PtS$_2$ (P-3m1) ([1-100] axis strained by +3%, remaining dimensions unchanged) was studied in MACE-MPA-0+D3(BJ) (machine-learned potential) (remark: doubtful: it relaxed to a cell whose proportions differ from the given one's by over 8%), where its strain energy E$_s$ equals 9.167 meV per atom and its applied uniaxial stress (σ > 0 for tension) equals 5.228 GPa. Within DFT-PBEsol, TiTa2Si6 (C222) (+0.8% uniaxial strain along [100]) is found to have a calculated band gap of 0.0 eV. B$_3$P$_2$As (I-4m2) (-1% strain applied along the [100] axis) was studied in HSE06@PBE, where its calculated band gap equals 1.8 eV. Within LAK, NaLaTi2O6 (P4/mmm) (remark: doubtful: it includes the strain energy of another functional's geometry) is found to have a formation enthalpy of -3.4 eV/atom. Within DFT-PBE, LiCd (Fd-3m) (on the lattice of LiAl) is found to have a ⟨d$_{NN}$⟩ of 2.757 angstrom and a mean distance d$_{avg}$ of the 8 nearest atoms from the Cd site of 2.757 angstrom. Within DFT (r2SCAN), AlInO$_3$ (R32) (+2.25% strain applied along the [0001] axis) is found to have a calculated lowest direct bandgap of 3.510 eV. Within r²SCAN+D3(BJ), SiPCl (P1) (+0.8% uniaxial strain along [001]) is found to have a hole effective mass m$_h$* harmonically averaged over directions of 0.412 m_0, a strain energy E$_s$ of 0.424 meV per atom and an applied uniaxial stress (σ > 0 for tension) of 0.751 GPa. Al$_3$SbAs$_2$ (P3m1) (shear strain of +2.25% between the [11-20] and [1-100] directions) was studied in DFT-PBE, where its ⟨d$_{NN}$⟩ equals 2.512 angstrom, its smallest first-neighbour distance of aluminum equals 2.484 angstrom and its maximum first-shell bond length around aluminum equals 2.684 angstrom. Ga$_3$Co$_2$NaO$_8$ (Pmna) was studied in PBE+U, where its net spin moment equals 0.0 μB/atom. Within DFT (LDA), Hg$_2$CdSTe$_2$ (P3m1) is found to have a V/N of 31 Å^3/atom. Within DFT-PBE, B1 InN (remark: without LO-TO splitting) is found to have a highest Γ-point phonon frequency of 251 cm⁻¹. In the lab, InN (F-43m) shows a highest zone-centre phonon of 457 cm⁻¹ (film, Raman scattering). Within PET-OMat-S (machine-learned potential), zinc-blende BP (F-43m) is found to have a V/N of 12 Å^3/atom. Experimentally, it has a volume of 11.68 Å³/atom (diffraction). Within B3LYP, Cd$_3$Se$_2$Te (P3m1) (+1% equibiaxial strain in (0001)) is found to have a calculated lowest direct bandgap of 1.162 eV. Hg$_5$S$_4$Se (R3m) was studied in PET-MAD-S 1.6 (machine-learned potential), where its incompressibility equals 52 GPa. A two-dimensional structure of MnPSe$_3$ was studied in DFT-PBEsol (remark: not the ground state), where its a equals 6.227 angstrom, its ⟨d$_{NN}$⟩ equals 2.303 angstrom and its height difference Δz between the highest and lowest atoms equals 3.331 angstrom. Within GFN1-xTB (tight binding), Pb$_4$SSe$_2$Te (Pmm2) (-4.5% equibiaxial strain in (001)) is found to have a strain energy E$_s$ of 8.557 meV per atom and an average of the two in-plane principal stresses (tension taken as positive) of -1.737 GPa. D022 Al$_3$Ti was studied in DFT (LDA), where its density of states within about 0.2 eV of the Fermi energy equals 0.428 states/eV per atom. Within PET-OMat-S (machine-learned potential), Zn$_2$SeTe (P3m1) is found to have an incompressibility of 47 GPa. Within DFT (r2SCAN), AlNbO4 (Pbcn) (+2.4% biaxial strain in the (001) plane) is found to have an a of 4.586 angstrom, a unit-cell edge length b of 11.57 angstrom, a c-axis length of 4.662 angstrom, a density of 4.938 g/cc, a ⟨d$_{NN}$⟩ of 1.887 angstrom and a smallest first-neighbour distance of niobium of 1.922 angstrom. Sn3S2Se4 (C2/m) (+1.5% biaxial strain in the (100) plane) was studied in PBE+D3(BJ), where its maximum first-shell bond length around tin equals 2.734 angstrom and its out-of-plane strain normal to (100) equals -1.518 %. Ruddlesden-Popper TiSr$_2$O$_4$ (I4/mmm) (at 6 gigapascals) was studied in DFT (r2SCAN) (remark: doubtful), where its conduction-band effective mass equals 0.63 m_0. ZnHgTe$_2$ (P-4m2) was studied in PET-OMat-S (machine-learned potential), where its polycrystalline shear modulus in the Voigt-Reuss-Hill approximation equals 16.98 GPa, its Young's modulus (Voigt–Reuss–Hill average) equals 44.20 GPa, its second-order elastic constant C$_{11}$ equals 63.52 GPa, its second-order elastic constant C$_{12}$ equals 17.02 GPa, its second-order elastic constant C$_{13}$ equals 30.46 GPa and its second-order elastic constant C$_{33}$ equals 50.25 GPa. Within DFT (LDA), SnTiS$_4$ (P-3m1) (-1.6% equibiaxial strain in (0001)) (remark: without LO-TO splitting) is found to have a highest Γ-point phonon frequency of 385 cm⁻¹. Ni$_9$PtMn$_2$ (P4/mmm) was studied in DFT-PBE, where its density equals 9.859 g/cc, its ⟨d$_{NN}$⟩ equals 2.528 angstrom, its a equals 3.600 angstrom, its c-axis length equals 10.83 angstrom and its mean distance d$_{avg}$ of the 12 nearest atoms from the Mn site equals 2.534 angstrom.